thionyl fluoride (space group P2_1/c, no. 14), (11-1) facet | r2SCAN+rVV10 | surface energy: 0.13 J/m²
Mg2OSe (space group Pmmn, no. 59) | Meep, on r2SCAN with the gap of HSE06 | efficiency of a flat lens's zone at 633 nm: 41 %
Be7C2N2 (space group Fd-3m) | HSE06 hybrid DFT | computed band gap: 2.32 eV
Hf6O (space group P-31c, no. 163), (2-1-12) facet | r2SCAN meta-GGA | work function: 3.98 eV
Cs4Sn2Br3Cl9 (space group Cm) | r2SCAN meta-GGA | magnetic moment: 0.00 μB per atom
boron oxide-II | HSE06 hybrid DFT | computed band gap: 10.76 eV; vs observed: B2O3 (amorphous): optical gap 7.2 eV (UV absorption edge)
Cr2MoCN2 (space group P6_3/mmc, no. 194) | r2SCAN meta-GGA | density: 7.01 g/cm³ | energy above competing phases: 185 meV/atom | cohesive energy: 5.41 eV/atom
Al2SiO5 (space group I41/amd) | DFT (PBEsol) | volume: 10.0 Å³ per atom; vs observed: Al2SiO5 (P-1): volume 9.19 Å³/atom (diffraction)
Ga4SiO8 (space group C2/m, no. 12) | HSE06 hybrid DFT | computed band gap: 4.60 eV
LiAlSiS4 (space group Pnma, no. 62) | r2SCAN meta-GGA | shear modulus: 42 GPa | Young's modulus: 102 GPa
MgNi2O4 (space group P2/m, no. 10), temperature: 300 | r2SCAN+U | share of the heat-carrying phonons' scattering that is by four-phonon collisions at 300 K by the Boltzmann equation in r2SCAN+U: 3.2 % | free path beyond which half of the heat is carried at 300 K by the Boltzmann equation in r2SCAN+U: 43.0 nm | rise in the lattice thermal conductivity in r2SCAN+U at 300 K with one isotope of each element: 4.5 %
AgZnGeTe3 (space group P21/c) | r2SCAN meta-GGA | magnetic moment: 0.00 μB per atom